DFT results

At the optB88-vdW level, C5NbTa4 (space group I4/mmm) shows a cell volume per atom of 11.3 A^3/atom.
According to PBE, Li2NiCo3O8 (space group R3m) (at 3 GPa) has a cell volume per atom of 9.2 A^3/atom.
According to PBE, PbSSeZn (space group P3m1) (at p = 2 GPa) has a cell volume per atom of 27.7 A^3/atom.
According to rev-vdW-DF2, Al2Ge2Te5 (space group P-3m1) (at p = 1 GPa) has a cell volume per atom of 26.5 A^3/atom.
According to PBE, TeZn ((001) plane strained biaxially by +3%) has a cell volume per atom of 30.6 A^3/atom. Experiment gives unstrained TeZn (F-43m) a volume of 28.22 Å³/atom (diffraction).
At the BLYP level, Cu6InSn (space group P4/mmm) shows a cell volume per atom of 15.6 A^3/atom.
At the PBE level, AsLi2NbO6 (space group R3) shows a cell volume per atom of 10.8 A^3/atom.
According to r2SCAN, Cu3Au-type Pt3Sn (at p = 2 GPa) has a cell volume per atom of 16.2 A^3/atom. Measurements on Pt3Sn (Pm-3m) at ambient pressure find a volume of 16.00 Å³/atom (diffraction).
At the SevenNet-l3i5 (machine-learned potential) level, FeNiPt (space group P3m1) ((0001) plane strained biaxially by +1%) shows a cell volume per atom of 12.8 A^3/atom.
At the PET-MAD-S 1.6 (machine-learned potential) level, zinc blende GeSi (space group F-43m) ((001) plane strained biaxially by -0.75%) shows a cell volume per atom of 21.2 A^3/atom.
According to rigid-ion Morse (force field), Ba2O6TiZr (space group P4mm) (remark: doubtful) has a cell volume per atom of 13.9 A^3/atom.
According to MACE-MPA-0 (machine-learned potential), CrN2Nb (space group P3m1) has a cell volume per atom of 11.4 A^3/atom.
According to PET-OMAD-S+D3(BJ) (machine-learned potential), Ga2TeSe (space group P63mc) has a cell volume per atom of 25.4 A^3/atom.
According to PBE, PdPtSi2 (space group Pmn21) (at p = 3 GPa) has a cell volume per atom of 14.9 A^3/atom.
According to PBE, AuInS3 (space group C2/c) has a cell volume per atom of 23.1 A^3/atom.
At the PET-OMat-S (machine-learned potential) level, O5TaV (space group P2/m) shows a cell volume per atom of 13.3 A^3/atom. Measurements on O5TaV (Pnma) find a volume of 16.19 Å³/atom (diffraction).
According to PET-OMat-S (machine-learned potential), CHf4In2N (space group P-3m1) has a cell volume per atom of 17.4 A^3/atom.
At the rigid-ion Morse (force field) level, Mg2ZnO3 (space group P-3m1) (-0.5% uniaxial strain along [0001]) shows a cell volume per atom of 9.3 A^3/atom.
At the PBEsol level, SrZn2Sb2 (space group P-3m1) shows a cell volume per atom of 26.5 A^3/atom. As measured, it has a volume of 27.06 Å³/atom (diffraction).
According to PBE, ErCo6Ge6 (space group P6/mmm) has a cell volume per atom of 13.5 A^3/atom.
According to GFN1-xTB (tight binding), CGeSi2 (space group P-4m2) has a cell volume per atom of 16.3 A^3/atom.
According to GFN1-xTB (tight binding), AlB3N4 (space group Imm2) (at p = 2 GPa) has a cell volume per atom of 10.1 A^3/atom.
At the LDA level, CdO2Sn (space group Cm) shows a cell volume per atom of 15.3 A^3/atom.
At the PBEsol level, wolframite-type MgO4W (space group P2/c) ((010) plane strained biaxially by -1%) shows a cell volume per atom of 10.8 A^3/atom. In the lab, unstrained MgO4W (P2/c) shows a volume of 10.98 Å³/atom (diffraction).